First-principles data

Compound  Space group  Theory  Volume [Å³ per atom]  experiment
monoclinic SnZrSiO6  C2/m, No. 12  r2SCAN+rVV10  11.2  -
rhombohedral ordered Mg0.25Hg0.75O  R-3m, No. 166  r2SCAN+rVV10  14.8  -
orthorhombic ruthenium tantalum oxide (RuTa2O7)  Pnma, No. 62  r2SCAN+rVV10  11.5  -
monoclinic Mo2NbTiYO12  Cm, No. 8  r2SCAN+rVV10  13.2  -
orthorhombic TiK2O2Te  Cmcm, No. 63  r2SCAN+rVV10  23.6  -
NaMnO2  I-42d  r2SCAN+U  12.0  NaMnO2 (C2/m): volume 10.70 Å³/atom (diffraction)
monoclinic copper hafnium vanadium oxide (CuHfVO5)  P2_1/c, No. 14  DFT (r2SCAN)  10.7  -
AgGa2ZrO6  P2/m  DFT (r2SCAN)  15.4  -
monoclinic K2VO9Se2  Cc, No. 9  DFT (r2SCAN)  15.7  -
triclinic cobalt tin fluoride (CoSnF7)  P-1, No. 2  r2SCAN+U+rVV10  12.4  -
TaF  Pm-3m  DFT (r2SCAN)  14.2  -
monoclinic mercury beryllium oxide (HgBe3O4)  Cm, No. 8  r2SCAN+rVV10  9.6  -
monoclinic zirconium copper silicide (Zr2CuSi)  P2_1/c, No. 14  DFT (r2SCAN)  17.6  -
trigonal bismuth scandium iridium oxide (BiScIrO6)  P321, No. 150  r2SCAN+rVV10  12.7  -
rhombohedral tantalum tin arsenide (Ta4SnAs5)  R-3m, No. 166  r2SCAN+rVV10  18.7  -
K3TiMn2P3S  Cm  r2SCAN+rVV10  24.5  -
orthorhombic calcium ruthenium indium phosphide (Ca3RuInP4)  P2_12_12, No. 18  DFT (r2SCAN)  22.7  -
orthorhombic calcium yttrium hafnium selenide (CaY2HfSe6)  Fdd2, No. 43  DFT (r2SCAN)  27.8  -
Ti2RuO6  P21/c  DFT (r2SCAN)  10.3  -
orthorhombic tantalum selenide (Ta2Se5)  Pmmn, No. 59  r2SCAN+rVV10  23.9  -
orthorhombic AlSr2SbO5  Pna2_1, No. 33  DFT (r2SCAN)  15.6  -
triclinic lithium niobium oxide (Li7Nb2O9)  P-1, No. 2  DFT (r2SCAN)  9.2  -
monoclinic lanthanum molybdenum oxide (La3MoO6)  C2/m, No. 12  DFT (r2SCAN)  16.8  -
Cu2AsF  P-1  r2SCAN+rVV10  14.4  -
orthorhombic Ni-Cu compound NiCu3  Cmmm, No. 65  DFT (r2SCAN)  11.2  -
monoclinic Bi2SO5  P2/c, No. 13  r2SCAN+rVV10  13.8  -
orthorhombic B2TeS2  Cmcm, No. 63  r2SCAN+rVV10  25.1  -
trirutile-type MgBi2O6  -  r2SCAN+rVV10  12.6  -
orthorhombic Li5BO4  Pmmn, No. 59  DFT (r2SCAN)  7.9  -
orthorhombic BiSr2Ba2SbTe  P2_12_12_1, No. 19  r2SCAN+rVV10  38.7  -
rhombohedral manganese rhenium fluoride (MnReF6)  R-3, No. 148  r2SCAN+U  14.2  -
monoclinic nickel palladium antimonide (Ni3Pd11Sb2)  C2/m, No. 12  DFT (r2SCAN)  14.8  -